{"formula": "Ge2Si3C3Sn2", "sg": "R3m, #160", "case": "(11-20) surface plane, 3.6 Å film", "xc": "DFT-r2SCAN", "computed smallest direct gap [eV]": 0.912}
{"formula": "Mg3CdO4", "sg": "C2/m, #12", "xc": "DFT-PBE", "density [g/cm3]": 4.888, "nearest-neighbor distance averaged over all atoms [angstrom]": 2.165, "avg. distance from Cd to its 6 NNs [angstrom]": 2.356}
{"formula": "HfO2", "sg": "P4_2/nmc, #137", "case": "(100) surface plane, 3.6 Å film", "xc": "PET-OMAD-S+D3(BJ) (machine-learned potential)", "surface energy γ [J/m^2]": 1.40}
{"formula": "TiSnS2Se2", "sg": "P3m1, #156", "case": "neutral copper in an interstitial position (Cu_i), 24-atom cell, from the pure elements", "xc": "DFT (LDA)", "remark": "doubtful: it includes the strain energy of another functional's geometry", "E_form [eV]": -0.44}
{"formula": "TiGeSi", "sg": "Fdd2", "case": "(010) surface, 10.7 Å film", "xc": "DFT (LDA)", "nearest-neighbor distance averaged over all atoms [angstrom]": 2.547, "slab thickness between the outermost nuclei [angstrom]": 8.760, "separation of the closest pair of atoms [angstrom]": 2.517}
{"formula": "KSnAs", "case": "(10-10) film, about 7 Å thick, with Bi for the outermost As", "xc": "WC", "electron work function [eV]": 3.17}
{"formula": "CsRbPdCl6", "sg": "F-43m, #216", "case": "neutral chlorine-site vacancy (VCl), 36-atom cell", "xc": "DFT-r2SCAN", "remark": "doubtful", "total spin magnetic moment of the cell [Bohr magnetons]": 0.998}
{"formula": "CdCl2", "sg": "R-3m, #166", "case": "2D sheet, 2 layers", "xc": "HSE06@PBE", "electron affinity [eV]": 3.82}
{"formula": "MnNiCl2Br2", "sg": "C2/m, #12", "case": "2D sheet, 1 layer", "xc": "rVV10", "electron affinity [eV]": 5.69}
{"formula": "InAlN2", "sg": "Pna2_1, #33", "case": "(100) surface plane, 8.6 Å film", "xc": "HSE06@PBE", "electron affinity [eV]": 4.10}
{"formula": "In2GaAlP3As", "sg": "Cm", "xc": "DFT (LDA)", "V/N [A^3/atom]": 23.2}
{"formula": "K2Na2H4Se3S", "sg": "Cm, #8", "xc": "PBE0+D3(BJ)", "remark": "doubtful: it includes the strain energy of another functional's geometry", "ΔE_mix vs. Pm KNaH2S2 and Pm KNaH2Se2 [meV atom⁻¹]": 2.830}
{"formula": "Mg3SeTe2", "sg": "C2/m, #12", "case": "substitutional chlorine impurity at the selenium site (ClSe), 25% Cl", "xc": "DFT-r2SCAN", "computed widest DOS gap near the Fermi level EF [eV]": 1.089, "computed energy separation between the highest filled and lowest empty states [eV]": 0.000}
{"formula": "gamma-InSe", "case": "2D sheet, 2 layers", "xc": "r2SCAN+rVV10", "electron affinity [eV]": 4.50, "measured": "InSe (layered, R3m): electron affinity 4.45 eV (few layers)"}
{"formula": "Hf3ZrN4", "sg": "Imm2, #44", "xc": "DFT-r2SCAN", "remark": "doubtful: it includes the strain energy of another functional's geometry", "formation enthalpy [eV atom⁻¹]": -1.87}
{"formula": "HfNbCN", "sg": "R3m, #160", "case": "neutral nitrogen-site vacancy (VN), 28-atom cell, from the pure elements", "xc": "MACE-MPA-0 (machine-learned potential)", "E_form [eV]": 2.57}
{"formula": "SnSiO4", "sg": "C2, #5", "case": "(100) surface plane, 5.0 Å film", "xc": "HSEsol", "remark": "doubtful: the k-points may have missed a band edge, or a crossing of bands", "computed energy gap [eV]": 0.29}
{"formula": "Ti2FeNi3O8", "sg": "C2/m, #12", "xc": "DFT-PBEsol", "density of states within about 0.4 eV of the Fermi energy [states/eV per atom]": 0.605, "spin polarisation of the electronic states near the Fermi level [%]": -63.25, "highest spin magnetic moment among all atomic sites [Bohr magnetons]": 2.668, "ΔE_mix vs. R-3m Fe3Ni3O8 and R-3m Ti3Ni3O8 [meV atom⁻¹]": 32.79}
{"formula": "Sc4In3N7", "sg": "C2/m", "case": "neutral In vacancy (site 2 of 2), 42-atom cell", "xc": "optB88-vdW", "remark": "doubtful: the moment doesn't fit the electron count, so bands are partly filled on this k-mesh", "total spin magnetic moment of the cell [Bohr magnetons]": 2.285, "highest spin magnetic moment among all atomic sites [Bohr magnetons]": 0.347}
{"formula": "LaNi4Al", "sg": "P-6m2, #187", "case": "substitutional indium impurity at the aluminum site (InAl), 1 in 6", "xc": "DFT-PBEsol", "ΔE_sub [eV]": 1.07}
{"formula": "In3AlN4", "sg": "P3m1", "case": "(11-20) surface, 3.4 Å film", "xc": "DFT-PBE", "electron affinity [eV]": 4.24}
{"formula": "Ge4SSe2Te", "sg": "Pm, #6", "xc": "rev-vdW-DF2", "bulk modulus K [GPa]": 29}
{"formula": "β-Si3N4", "sg": "P6_3/m, #176", "case": "(0001) surface plane, 7.3 Å film", "xc": "DFT-PBE", "remark": "doubtful: it includes the strain energy of another functional's geometry", "surface energy γ [J/m^2]": 2.71, "measured": "Si3N4 (phase not stated): mean surface energy 1.8 J/m² (powder, clean, not oxidised)"}
{"formula": "GeSi3", "sg": "R3m, #160", "case": "(11-20) surface plane, 5.8 Å film, hydrogen-capped", "xc": "DFT-PBEsol", "slab thickness between the outermost non-H nuclei [angstrom]": 3.893, "minimum interatomic distance excluding H atoms [angstrom]": 2.343}
{"formula": "MgSiO3", "sg": "C2/m", "xc": "SevenNet-l3i5 (machine-learned potential)", "VRH shear modulus G [GPa]": 79.31, "E_VRH [GPa]": 194.5, "polycrystalline Poisson's ratio ν (Hill average)": 0.227, "isotropic aggregate VP [km/s]": 8.339, "transverse elastic wave velocity in the polycrystal [km/s]": 4.959, "Debye temperature (elastic) [K]": 750.4, "measured": "MgSiO3 (bridgmanite, Pnma): longitudinal speed of sound 10.94 km/s; MgSiO3 (enstatite, Pbca): Poisson's ratio 0.22, Debye temperature 731 K (298 K, from elastic constants, from room-temperature elastic moduli); MgSiO3 (orthorhombic perovskite, Pnma): shear modulus 184 GPa; MgSiO3 (orthorhombic): transverse speed of sound 4.864 km/s (single crystal, 298 K, Hill average from single-crystal elastic constants, Brillouin scattering); MgSiO3 (phase not stated): Young's modulus 90 GPa (ceramic)"}
{"formula": "BiSbP2O10", "sg": "P-1", "xc": "DFT-r2SCAN", "remark": "doubtful: it includes the strain energy of another functional's geometry", "formation enthalpy [eV atom⁻¹]": -1.79}
{"formula": "TaSe2", "sg": "P6_3/mmc, #194", "case": "substitutional vanadium impurity at the tantalum site, 1 in 8", "xc": "DFT-PBE", "remark": "doubtful: it includes the strain energy of another functional's geometry", "ΔE_sub [eV]": 0.34}
{"formula": "Ge3Si7", "sg": "Imm2, #44", "case": "neutral silicon antisite on the germanium site (SiGe) (site 1 of 2), 30-atom cell, Si-rich", "xc": "DFT-PBE", "remark": "doubtful: it includes the strain energy of another functional's geometry", "E_form [eV]": -0.01}
{"formula": "ε-FeSi", "sg": "P2_13, #198", "case": "substitutional arsenic impurity at the silicon site (AsSi), 1 in 16", "xc": "DFT-r2SCAN", "remark": "doubtful: the moment doesn't fit the electron count, so bands are partly filled on this k-mesh", "total spin magnetic moment of the cell [Bohr magnetons]": 15.51, "highest spin magnetic moment among all atomic sites [Bohr magnetons]": 1.741}
{"formula": "WMoTe4", "sg": "Pm", "case": "sheet, 1 layer", "xc": "optB88-vdW", "density of states within about 0.2 eV of the Fermi energy [states/eV per atom]": 0.188}
{"formula": "Pb4SSeTe2", "sg": "C2/m, #12", "case": "(010) surface plane, 4.4 Å film", "xc": "PET-OMAD-S (machine-learned potential)", "surface energy γ [J/m^2]": 0.25}
{"formula": "rhombohedral Sb", "sg": "R-3m", "case": "(0001) surface, 14.7 Å film", "xc": "DFT-PBE", "electron work function [eV]": 4.19, "measured": "Sb (R-3m): work function 4.7 eV"}